Simulation summary

Q: What does optB88-vdW give for TlGaF6 in R-3 (-1.5% biaxial strain in the (0001) plane)?
A: The electron effective mass is 0.63 electron masses.

Task: estimate the r2SCAN result for Na2O in P-3m1.
Answer: theoretical band gap 0.89 eV

Task: estimate the PET-MAD-S 1.6 (machine-learned potential) result for Ba2BiSbO6 in R-3.
Answer: volume 15.7 Å³ per atom
When it is measured, the volume is 15.66 Å³/atom (diffraction).

Q: What does MS2 give for rhombohedral TiMnCl<sub>6</sub> in R-3, No. 148 (strained +3.38% in shear between [11-20] and [0001])?
A: The magnetic moment is 0.62 μB per atom.

Q: What does PET-OMat-S (machine-learned potential) give for trigonal In<sub>3</sub>Pt<sub>4</sub>Y<sub>2</sub> in P-3m1, No. 164?
A: The volume is 20.8 Å³ per atom.

Q: What does r2SCAN give for Sc2TaNbO8 in P2?
A: The formation energy is -3.46 eV per atom.

Q: What does optB88-vdW give for trigonal Bi<sub>2</sub>Pb<sub>2</sub>S<sub>3</sub>Po<sub>2</sub> in P-3m1, No. 164?
A: The volume is 30.5 Å³ per atom.

Q: What does WC give for tetragonal calcium acetylide (CaC<sub>2</sub>) in I4/mmm, No. 139?
A: The theoretical band gap is 1.09 eV.

Q: What does r²SCAN-L give for hexagonal GaW<sub>3</sub>C<sub>2</sub> in P6<sub>3</sub>/mmc, No. 194 (remark: doubtful: it includes the strain energy of another functional's geometry)?
A: The formation energy is 0.18 eV per atom.

Q: What does r2SCAN give for trigonal NbTa<sub>2</sub>Hf<sub>9</sub>O<sub>3</sub> in P-3m1, No. 164 (ε_[0001] = -2.25%, uniaxial)?
A: The density of states within about 0.4 eV of the Fermi level is 0.549 states/eV per atom, the energy relative to the unstrained cell is 8.255 meV/atom and the uniaxial stress, positive in tension is -6.671 GPa.

Task: estimate the PBEsol result for CdPt2Al in P4/mmm.
Answer: bulk modulus 178 GPa

Task: estimate the r²SCAN+D3(BJ) result for β-indium monoselenide in P6<sub>3</sub>/mmc, No. 194 (ε_[0001] = -1%, uniaxial) (remark: without LO-TO splitting).
Answer: highest zone-center phonon 228 cm⁻¹
Experimentally, unstrained InSe (P63/mmc) has a highest zone-centre phonon of 227 cm⁻¹ (micro-Raman at room temperature).

Task: estimate the PBEsol result for CoRh3Bi4S4 in R3.
Answer: formation energy -0.42 eV per atom

Task: estimate the PBEsol result for tetragonal ZrLi<sub>4</sub>S<sub>4</sub> in I-42m, No. 121.
Answer: elastic Debye temperature 296.8 K

Q: What does LDA give for VSn2S6 in C2/m (remark: doubtful: it includes the strain energy of another functional's geometry)?
A: The formation energy is -0.57 eV per atom.

Task: estimate the HSE06 result for trigonal InPd<sub>6</sub>La<sub>2</sub> in P-3m1, No. 164.
Answer: elastic constant C44 22.48 GPa, Poisson's ratio (Hill average) 0.352, longitudinal speed of sound in a polycrystal 3.872 km/s, transverse speed of sound in a polycrystal 1.848 km/s and elastic Debye temperature 227.3 K

Q: What does r2SCAN give for monoclinic Ga<sub>4</sub>InN<sub>4</sub>Sb in Cm, No. 8 (remark: doubtful)?
A: The density of states within about 0.2 eV of the Fermi level is 0.155 states/eV per atom.

Task: estimate the r2SCAN result for cubic AgBSi<sub>4</sub>N<sub>4</sub> in P-43m, No. 215.
Answer: electron effective mass 0.49 electron masses

Task: estimate the PBEsol result for trigonal AlGa<sub>5</sub>As<sub>4</sub>Sb<sub>2</sub> in P3m1, No. 156.
Answer: theoretical band gap 0.00 eV

Task: estimate the HSE06 result for Tl2O6BrCl in R3m.
Answer: theoretical smallest direct gap 5.475 eV, shear modulus (Hill average) 6.78 GPa, Young's modulus (Hill average) 17.22 GPa, elastic constant C11 32.29 GPa, elastic constant C12 13.94 GPa and elastic constant C13 8.60 GPa

Task: estimate the HSE12 result for C3H9ISn in P21/m.
Answer: theoretical smallest direct gap 5.137 eV

Task: estimate the rVV10 result for triclinic C<sub>16</sub>H<sub>4</sub>Cl<sub>4</sub>N<sub>4</sub> in P-1, No. 2 ((010) biaxial strain, ε = +0.5%).
Answer: volume 12.4 Å³ per atom
In experiments on unstrained C16H4Cl4N4 (P-1), the volume is 12.89 Å³/atom (296 K, diffraction).

Task: estimate the HSE06 result for tetragonal magnesium hexafluorozirconate (MgZrF<sub>6</sub>) in P4/mmm, No. 123.
Answer: volume 16.8 Å³ per atom

Task: estimate the LDA result for tetragonal Pd<sub>2</sub>Ir in I4/mmm, No. 139.
Answer: density of states within about 0.2 eV of the Fermi level 1.775 states/eV per atom and mean Fermi velocity 3.181 10⁵ m/s